Calculated properties

- intermetallic Mn3Ir2Al3 in P-6m2, +1% [0001] uniaxial strain: DFT (PBE) unit-cell parameter a 4.246 Å, c-axis length 7.881 Å, volumetric mass density 8.505 g/cm³, ⟨d_NN⟩ 2.517 Å, min. Al–1NN distance 2.451 Å, longest Al bond length in the first coordination shell 2.809 Å
- SiO2 in P6222, at 2 GPa: DFT (PBE) unit-cell parameter a 5.101 Å, c-axis length 5.594 Å, volumetric mass density 2.374 g/cm³, ⟨d_NN⟩ 1.627 Å, min. Si–1NN distance 1.627 Å, longest Si bond length in the first coordination shell 1.627 Å [experiment: SiO2 (β-quartz, P6222) at ambient pressure: a = 5, c = 5.5 Å, density 2.53 g/cm³ (high-temperature form)]
- MoSSe in P63mc: PBE+D3(BJ) unit-cell parameter a 3.211 Å, c-axis length 12.36 Å, volumetric mass density 6.228 g/cm³, ⟨d_NN⟩ 2.444 Å
- delta′-NbN, P63/mmc before relaxation: r2SCAN meta-GGA unit-cell parameter a 2.969 Å, c-axis length 5.582 Å, volumetric mass density 8.332 g/cm³, ⟨d_NN⟩ 2.210 Å, minimum pair distance r_min around Nb sites 2.210 Å [experiment: a = 2.968, c = 5.535 Å (δ', anti-NiAs type, nominal formula, NbNx); NbN (NaCl type, Fm-3m): density 8.4 g/cm³]
- SnCe2SiO8 in I-4m2, biaxially strained by -2% in the (110) plane: DFT (PBE) unit-cell parameter a 7.207 Å, c-axis length 6.521 Å, volumetric mass density 5.448 g/cm³, ⟨d_NN⟩ 1.881 Å, min. Ce–1NN distance 2.228 Å, longest Ce bond length in the first coordination shell 2.400 Å
- GaIn4As3Sb2 in Cm, biaxially strained by -0.8% in the (010) plane: DFT (PBEsol) unit-cell parameter a 14.38 Å, b 4.395 Å, c-axis length 10.59 Å, volumetric mass density 5.687 g/cm³, ⟨d_NN⟩ 2.601 Å, min. Sb–1NN distance 2.637 Å
- Ga3PAsSb in Imm2: DFT (PBEsol) unit-cell parameter a 4.057 Å, b 4.058 Å, c-axis length 17.20 Å, volumetric mass density 5.124 g/cm³, ⟨d_NN⟩ 2.455 Å, min. Ga–1NN distance 2.406 Å
- strontium hafnium nickel silicide (SrHfNi4Si4) in C2/m: DFT (PBEsol) unit-cell parameter a 10.26 Å, b 3.890 Å, c-axis length 7.819 Å, volumetric mass density 7.046 g/cm³, ⟨d_NN⟩ 2.384 Å, β angle of the conventional unit cell 112.1 deg
- fergusonite TaYO4 in C2/c: DFT (PBE) unit-cell parameter a 7.036 Å, b 11.08 Å, c-axis length 5.094 Å, volumetric mass density 7.367 g/cm³, ⟨d_NN⟩ 1.971 Å, β angle of the conventional unit cell 130.7 deg [experiment: b = 10.922 Å (powder X-ray diffraction, on the paper's own axes); TaYO4 (phase not stated): density 7.5 g/cm³ (Nb-activated phosphor)]
- silver fluoride (AgF2), freestanding sheet: DFT (PBEsol) unit-cell parameter a 3.870 Å, b 5.910 Å, ⟨d_NN⟩ 2.073 Å, distance between the outermost atomic planes 1.794 Å
- Cr3AsF12 in Im-3m: PBE+U unit-cell parameter a 7.882 Å
- Si2CGe in P3m1: r2SCAN meta-GGA unit-cell parameter a 3.451 Å, c-axis length 5.897 Å, volumetric mass density 3.844 g/cm³, ⟨d_NN⟩ 2.039 Å, min. C–1NN distance 1.915 Å, longest C bond length in the first coordination shell 2.065 Å